When a sheet of PbSeO3 is calculated with DFT (r2SCAN), the hole effective mass m_h* harmonically averaged over directions is 2.134 m_0. When cubic ordered PbTe0.25S0.75 (space group Pm-3m) is calculated with DFT-PBE (remark: doubtful: the cell and its end members may not have kept one structure), the energy of mixing ΔE_mix (reference states: PbS and PbTe, both in space group Fm-3m) is 72.77 meV atom⁻¹. We ran PET-MAD-S 1.6 (machine-learned potential) on the W_{Si}^{0} defect in α-WSi2 (biaxially strained by -0.5% in the (001) plane, supercell of 27 atoms, tungsten-rich) and found that its ΔE_f is 2.6 eV. We ran revPBE on rhombohedral AlCo(10-10) (space group R-3m) (d_slab = 6.2 Å) (remark: doubtful: it includes the strain energy of another functional's geometry) and found that its surface formation energy is 1.6 J/m^2. We ran PBE+D3(BJ) on the Cu_{Zn} defect (site 3 of 4) in trigonal ordered Mg0.5Zn0.5O (space group P3m1) (site fraction 1/12) and found that its computed maximum bandgap in the neighbourhood of the Fermi energy is 0.687 eV and its computed gap between the highest occupied and lowest unoccupied levels is 0.000 eV. In the lab, Mg0.5Zn0.5O (alloy, P63mc) shows a band gap of 4.5 eV (film). When a 2D slab of GaTlSSe is calculated with DFT-PBEsol (remark: doubtful), the ionization potential is 5.3 eV. When A15 BiNb3 is calculated with PET-OMat-S (machine-learned potential), the bulk modulus B is 144 GPa. We ran DFT-PBE on the B_{i}^{0} defect in rhombohedral NiRu (space group R-3m) (periodic cell with 32 atoms) and found that its N(E) within ~0.4 eV of E_F is 1.330 states/eV per atom. We ran PBE+D3(BJ) on a 2D slab of orthorhombic Sb2Te3 (space group Pnma) (layer count 2) and found that its mean nearest-neighbor separation is 2.902 Å, its thickness d from the bottommost to the topmost atom is 12.63 Å and its mean spacing of neighbouring layers is 6.693 Å. We ran r2SCAN+rVV10 on orthorhombic Ru2TaScSi2 (space group Pmn2_1) and found that its N(E) within ~0.4 eV of E_F is 0.429 states/eV per atom. When C38-type AlMnGe(100) (d_slab = 9.6 Å) is calculated with DFT (r2SCAN), the N(E) within ~0.2 eV of E_F is 0.391 states/eV per atom, the spin polarization near E_F is -29.29 % and the highest spin magnetic moment among all atomic sites is 3.220 μB. When Ti3WSi8 (space group C2) is calculated with PW91+U, the N(E) within ~0.4 eV of E_F is 0.393 states/eV per atom.